{"compound": "LiIrS2", "space_group": "R-3m", "method": "r²SCAN", "atomic volume [Å³ per atom]": 16.1}
{"compound": "SbAsO3", "space_group": "P2_1", "method": "rev-vdW-DF2", "atomic volume [Å³ per atom]": 16.9, "experiment": "SbAsO3 (P21/c): volume 16.22 Å³/atom (diffraction)"}